DFT results

compound, symmetry, theory, result, expt.
β-Ga2O3, C2/m, PET-OMat-S (machine-learned potential), mean atomic volume 11.0 A^3/atom, "volume 10.44 Å³/atom (273 K, diffraction)"
MgCdZnS3, R3m, optB88-vdW, orientationally averaged effective hole mass (harmonic average) 0.485 m₀, -